[HSE06@PBE] zinc-blende MgO (110), 6.4 Å film: computed minimum direct energy gap = 4.793 eV [observed: bulk MgO (magnesia, Fm-3m): band gap = 7.8 eV]
[PET-OMat-S (machine-learned potential)] cubic AlFe3 (110) (Fm-3m), 4.1 Å film: γ_surf = 2.08 J/m²
[PET-MAD-S 1.6 (machine-learned potential)] cubic B12Zr (Fm-3m): V/N = 7.8 Å3/atom [observed: volume = 7.82 Å³/atom (293 K, diffraction)]
[DFT-PBE] chalcopyrite CuInS2 (I-42d), (110) surface, 5.9 Å film: ionization potential = 5.22 eV [observed: CuInS2 (I-42d): ionisation energy = 5.05 eV]
[DFT (LDA)] L10 FeNi (110), 5.2 Å film: work function = 4.72 eV
[DFT-PBE] MoO6W, Nb substitutional on W (Nb_W) in a sheet, 1 in 4 (remark: doubtful): total spin moment per cell = 0.334 μB, maximum spin magnetic moment on a single atom = 0.031 μB
[DFT-PBE] Sn2GeCSi4O16 (C2): mass per unit volume = 3.244 g/cm³, mean nearest-neighbor separation = 1.616 Å, lattice parameter a = 16.00 Å, lattice parameter b = 6.989 Å, c-axis length = 7.037 Å, conventional unit cell angle β = 116.1 °
[DFT-r2SCAN] TiSnO4 (I-4m2), (100) surface, 7.6 Å film (remark: doubtful: it includes the strain energy of another functional's geometry): γ_surf = 0.90 J/m²
[DFT-PBEsol] cubic VW3 (Fm-3m): V/N = 15.0 Å3/atom
[DFT-PBEsol] orthorhombic HfNTi (100) (Cmmm), 13.9 Å film: mean nearest-neighbor separation = 2.109 Å, slab thickness between the outermost nuclei = 12.92 Å, separation of the closest pair of atoms = 1.999 Å
[DFT-PBE] orthorhombic ScSi2V (Pmn21): lattice parameter a = 3.621 Å, lattice parameter b = 6.754 Å, c-axis length = 5.053 Å
[DFT-PBE] monoclinic CoGeNiSi (P21): V/N = 11.9 Å3/atom
[DFT-PBE] tetragonal Co2EuSi2 (I4/mmm): lattice parameter a = 3.915 Å, c-axis length = 10.04 Å, mass per unit volume = 7.038 g/cm³, mean nearest-neighbor separation = 2.439 Å, separation of the closest pair of atoms = 2.280 Å [observed: a = 3.913, c = 9.825 Å (30 K, synchrotron powder diffraction)]
[r²SCAN+SOC] YLuSe2F2 (R-3m): direction-averaged hole mass mh (harmonic mean) = 0.432 m_0
[DFT-r2SCAN] GeC (P3m1), B substituting for C (site 4 of 5), 1 in 20: lattice parameter a = 3.231 Å, c-axis length = 13.28 Å, mean distance between the dopant and its 4 nearest neighbours = 2.008 Å, ΔV_atom/V_atom = 0.865 %
[DFT-PBEsol] kyanite (Al2O5Si), neutral vacancy on the Si sublattice (V_Si) (site 1 of 2), 32-atom cell, from the pure elements: energy of formation = 15.22 eV